TeSO4 (space group C2/c, No. 15), at 8 gigapascals / HSE06+D3 / calculated lowest direct band-gap energy E_dir: 3.950 eV
C4H6O2Se2 (space group P-1), on the lattice of C4H6O2S2 / r²SCAN0 / calculated lowest direct band-gap energy E_dir: 3.728 eV
InScN2 (space group P-3m1) / DFT (PBEsol) / calculated lowest direct band-gap energy E_dir: 1.056 eV
B4N3P (space group Amm2, No. 38) / GFN1-xTB (tight binding) / calculated lowest direct band-gap energy E_dir: 3.193 eV
Cd5Hg2STe6 (space group Cm), +2.4% biaxial strain in the (001) plane / hybrid DFT (HSE06) / calculated lowest direct band-gap energy E_dir: 0.898 eV / strain energy: 5.964 meV/atom / direction-averaged in-plane stress σip (positive for tension): 1.256 GPa
carbon disulfide (space group Pa-3, No. 205), (001)-plane biaxial strain: -0.8% / SOGGA11-X / calculated lowest direct band-gap energy E_dir: 6.121 eV
SrHfGe2O6 (space group F-43m, No. 216), at the lattice parameters of SrHfPb2O6 / PBE0 / calculated lowest direct band-gap energy E_dir: 3.911 eV
Mg4Cd2STe5 (space group P3m1, No. 156) / hybrid DFT (HSE06) / calculated lowest direct band-gap energy E_dir: 0.917 eV
β-InSe (space group P63/mmc), -1% uniaxial strain along [0001] / r²SCAN+D3(BJ) / calculated lowest direct band-gap energy E_dir: 0.802 eV; vs expt.: unstrained InSe (P63/mmc): band gap = 1.34 eV (single crystal, 17 K, optical absorption edge)
BaAgAlF6 (space group P312, No. 149), at 6 gigapascals / HSEsol / calculated lowest direct band-gap energy E_dir: 5.001 eV / median photon energy hν for optical transitions: 16.70 eV
GaAl4PAs4 (space group Imm2, No. 44) / hybrid DFT (HSE06) / calculated lowest direct band-gap energy E_dir: 2.209 eV
SbAs5S3Se6 (space group Cm, No. 8), +3% uniaxial deformation along [100] / HSE06+D3(BJ) / calculated lowest direct band-gap energy E_dir: 1.074 eV